DFT (r2SCAN) run on Al3Zn2Na3S8 in P-4 finished: incompressibility = 53 GPa
r²SCAN+rVV10 run on BAs(110) with a SmRh(110) overlayer (remark: this method failed a lab check: work of separation) finished: work of separation per unit area = 2.37 J m⁻²
DFT (r2SCAN) run on Pb/amorphous Al2O3 gate stack (remark: a learned potential made the glass; this method failed a lab check: effective work function on HfO₂) finished: effective gate work function φm,eff = 4.16 eV
r²SCAN+rVV10 run on cubic ZnS(110) with a Be(10-10) overlayer finished: shortest nearest-neighbor distance across the interface = 2.09 Å, dipole potential step across the interface = -0.170 eV
r²SCAN+rVV10 run on Fd-3m MgSc2S4(100) on P-3m1 Sm2O2S(01-11) finished: work of separation per unit area = 0.803 J m⁻², shortest nearest-neighbor distance across the interface = 1.93 Å, dipole potential step across the interface = 1.16 eV
r²SCAN+rVV10 with HSE06 band edges run on Cu2SnS3(010)/Cu2GeS3(010) junction finished: valence band step from Cu2GeS3 to Cu2SnS3 = 0.0687 eV, conduction band step from Cu2GeS3 to Cu2SnS3 = -0.559 eV
r²SCAN+rVV10 with HSE06 band edges run on Si(100)/Sr2Sn(001) junction finished: valence band step from Sr2Sn to Si = -0.398 eV, conduction band step from Sr2Sn to Si = 0.190 eV
DFT (r2SCAN) run on Co3Ni in Pmma, (100) surface finished: E_vac − EF = 4.92 eV
DFT (r2SCAN) run on L12 In3Y finished: cell volume per atom = 24.6 Å³/atom [experiment: volume 24.33 Å³/atom (diffraction)]
r²SCAN+rVV10 run on Li2Se(110) with a LiI(110) overlayer, fit 2 finished: work of separation per unit area = 0.690 J m⁻², shortest nearest-neighbor distance across the interface = 2.52 Å, dipole potential step across the interface = 0.162 eV
DFT (r2SCAN) run on Hf4AlC3 in P63/mmc finished: strain ε of the best symmetry-retaining coincidence lattice with AlN(0001) = 5.5 %, minimum matching area on AlN(0001) within 2% lattice mismatch = 109 Å², ε_misfit for the best simple lattice match to AlN(0001) without symmetry breaking = 5.5 %, misfit strain for the best simple lattice match to AlN(0001) = 5.5 %
DFT (r2SCAN) run on AlFe10Mn4B4 in P-42m finished: strain ε of the best symmetry-retaining coincidence lattice with MgO(001) = 2.1 %, minimum matching area on MgO(001) within 2% lattice mismatch = 150 Å², ε_misfit for the best simple lattice match to MgO(001) without symmetry breaking = 2.1 %, misfit strain for the best simple lattice match to MgO(001) = 2.1 %
r²SCAN+rVV10 with HSE06 band edges run on Fm-3m Li3Sb(111) on P-3m1 SrMg2Bi2(0001) finished: valence band step from SrMg2Bi2 to Li3Sb = -0.596 eV, conduction band step from SrMg2Bi2 to Li3Sb = -0.132 eV
HSE06 + SOC run on GaAs1−xSbx (x = 0.5)–InxAl1−xAs (x = 0.125) heterointerface (substrate: InP(001)) finished: conduction band step from GaAs0.5Sb0.5 to In0.125Al0.875As = 0.199 eV, valence band step from In0.125Al0.875As to GaAs0.5Sb0.5 = 0.739 eV, calculated band gap of GaAs0.5Sb0.5 = 0.741 eV, calculated band gap of In0.125Al0.875As = 1.68 eV
HSE06 + SOC run on In0.375Ga0.625As0.875Sb0.125–Al0.1875Ga0.8125As0.5625Sb0.4375 heterointerface (substrate: InP(001)) finished: conduction band step from In0.375Ga0.625As0.875Sb0.125 to Al0.1875Ga0.8125As0.5625Sb0.4375 = 0.535 eV, valence band step from Al0.1875Ga0.8125As0.5625Sb0.4375 to In0.375Ga0.625As0.875Sb0.125 = -0.101 eV, calculated band gap of In0.375Ga0.625As0.875Sb0.125 = 0.502 eV, calculated band gap of Al0.1875Ga0.8125As0.5625Sb0.4375 = 0.935 eV
r²SCAN+rVV10 run on BaNiO3(10-10) with a NiWO4(120) overlayer finished: work of separation per unit area = 0.986 J m⁻², shortest nearest-neighbor distance across the interface = 2.02 Å, dipole potential step across the interface = 3.03 eV